First-principles data

r2SCAN+U run on cubic rubidium nickel fluoride finished: max. atomic moment = 1.75 μ_B, net magnetization = 0.00 T, energetic preference for ferromagnetism over the lowest-lying alternative ordering = -63 meV per magnetic atom [experimental value: RbNiF3 (P63/mmc): saturation magnetisation 0.125 T]
r2SCAN meta-GGA run on BeB11C3 (Cm, No. 8) finished: crystal density = 2.56 g/cm^3, energy above the lowest-energy combination of other phases = 61 meV/atom, E_coh = 6.41 eV atom⁻¹
r2SCAN+rVV10 run on ScSe5 (Cmcm, No. 63) finished: crystal density = 4.73 g/cm^3, energy above the lowest-energy combination of other phases = 128 meV/atom, E_coh = 3.65 eV atom⁻¹, density of states at the Fermi level = 0.22 per eV per atom
Boltzmann equation in the hybrid HSE06 run on Sr2LaAlO5 (P21/c, No. 14), temperature: 300 finished: mean phonon thermal conductivity at 300 K from Boltzmann transport with the HSE06 hybrid functional = 2.01 W m-1 K-1, smallest principal value of the HSE06 BTE lattice thermal conductivity tensor at 300 K = 1.77 W m-1 K-1, κph anisotropy ratio (max/min, 300 K, HSE06-BTE) = 1.31, avg. phonon linewidth/frequency (300 K, BTE, HSE06) = 3.67 %, relative weight of the Wigner coherence term in κ_lat at 300 K (BTE with the HSE06 hybrid functional) = 28.34 %
r2SCAN meta-GGA run on Pd6PH3 (Pmma) finished: volume per atom = 11.2 Å^3/atom
r2SCAN+rVV10 run on InSnSb9 (R3m, No. 160) finished: volume per atom = 29.9 Å^3/atom
r2SCAN meta-GGA run on ZnCoMn5N7 (Cm, No. 8) finished: volume per atom = 9.0 Å^3/atom
TASK run on cubic boron arsenide (F-43m, No. 216) finished: theoretical electronic band gap = 1.58 eV [experimental value: band gap 1.83 eV (zincblende, single crystal, UV-Vis transmission)]
r2SCAN+rVV10 run on B1 barium selenide finished: formation enthalpy = -2.40 eV atom⁻¹ [experimental value: formation enthalpy -89 kcal/mol (298.15 K)]
r2SCAN meta-GGA run on TbB2C (Pbam) finished: volume per atom = 10.8 Å^3/atom
HSE06 hybrid DFT run on GeB4O7 (Pmn21) finished: theoretical direct band gap = 6.23 eV, crystal density = 3.82 g/cm^3, energy above the lowest-energy combination of other phases = 39 meV/atom
r2SCAN+U+rVV10 run on TaVO5 (P21/c, No. 14) finished: magnetic moment per atom = 0.00 μB per atom
r2SCAN meta-GGA run on Ba3NbO6 (P1, No. 1) finished: volume per atom = 17.5 Å^3/atom
r2SCAN meta-GGA run on BeAl4S7 (C2/m) finished: magnetic moment per atom = 0.00 μB per atom
r2SCAN meta-GGA run on KZnAlS3 (Cc, No. 9) finished: volume per atom = 23.8 Å^3/atom
HSE06, on the structure from r2SCAN, of the electrons alone, at long wavelengths run on gadolinium pyrogermanate (P1, No. 1) finished: birefringence Δn calculated with HSE06 = 0.016, HSE06 refractive index = 1.878 [experimental value: Gd2Ge2O7 (phase not stated): refractive index 1.922]
r2SCAN meta-GGA run on (100) AgGaSi2As4 surface (I-4, No. 82) finished: E_vac − E_VBM = 4.86 eV
r2SCAN+U run on ZnPt3O7 (Pmn21) finished: formation enthalpy = -0.87 eV atom⁻¹
r2SCAN meta-GGA run on Rb2K3TlCd2Ga2Se8 (P21, No. 4) finished: magnetic moment per atom = 0.00 μB per atom
r2SCAN meta-GGA run on ordered Ba0.75Sr0.25Si2 (P-3m1, No. 164) finished: volume per atom = 25.1 Å^3/atom
optB86b-vdW run on ordered ZnGa0.5Al1.5 (P-3m1, No. 164) finished: magnetic moment per atom = 0.00 μB per atom
G0W0 from r2SCAN (with r2SCAN's spin-orbit coupling added) run on potassium dichloroiodate (Pnma, No. 62) finished: theoretical lowest direct energy gap at the G0W0 level including spin–orbit interaction = 4.45 eV, theoretical Eg,dir − Eg (G0W0+SOC) = 0.06 eV
r2SCAN meta-GGA run on (110) MnNiSn surface (F-43m, No. 216) finished: surface energy σ = 1.31 J/m2
r2SCAN meta-GGA run on MgNi3B2 (P6222) finished: crystal density = 6.26 g/cm^3, energy above the lowest-energy combination of other phases = -118 meV/atom, E_coh = 5.07 eV atom⁻¹, density of states at the Fermi level = 0.21 per eV per atom